Simulation summary

Compound & Functional & Average volume per atom [Å3/atom] & expt. \\
\hline
Ruddlesden-Popper barium orthoplumbate & GGA-PBE & 18.5 & volume = 17.53 Å³/atom (diffraction) \\